Crystal; Space group; System; Theory; Remark; Volume [Å³ per atom]; experimental value
rock salt BaO; Fm3̄m; -; rigid-ion Morse (force field); -; 20.8; -
KLi₆BiO₆; R3̄m; ε_[11̄00] = +1%, uniaxial; PET-OMAD-S+D3(BJ) (machine-learned potential); -; 10.3; unstrained KLi6BiO6 (R-3m): volume 10.65 Å³/atom (293 K, diffraction)
InCuO; Cmme; -; PBE; -; 18.8; -
trigonal FePO₄; -; -; r²SCAN; not the ground state; 13.8; volume 13.73 Å³/atom (diffraction)
Si2C; P3m1; at 2 GPa; MACE-MPA-0 (machine-learned potential); -; 12.6; -
CoPbH₃; Cmcm; (010) biaxial strain, ε = -1.2%; LDA; -; 10.2; -
ScBN2; Cmm2; -; optB88-vdW; -; 13.3; -
InAlN2; P-4m2; -; PET-OMat-S (machine-learned potential); -; 13.1; -
TmFeSi₃; Cmmm; -; PBE; -; 16.3; -
NaCl-type CdTe; -; (001) biaxial strain, ε = -1.5%; rSCAN; -; 27.8; unstrained CdTe (F-43m): volume 34.01 Å³/atom (diffraction)
2H-CuAlO₂; -; -; PBEsol; -; 9.9; volume 9.99 Å³/atom (diffraction)
SnGeO4; Pmn21; -; PET-OMAD-S (machine-learned potential); -; 10.8; -
Ru₄RhCoAl₆; P4mm; -; r²SCAN; -; 13.0; -
Cd₃B₂Ge₃C₂; P6̄m2; under an applied pressure of 4.5 GPa; SevenNet-l3i5 (machine-learned potential); -; 15.0; -
In₂Ga₂As₃Sb; R3m; ε_[0001] = -0.75%, uniaxial; WC; -; 27.4; -
MgCdZn₂S₄; Pm; (001) biaxial strain, ε = -1.5%; PET-MAD-S 1.6 (machine-learned potential); -; 21.3; -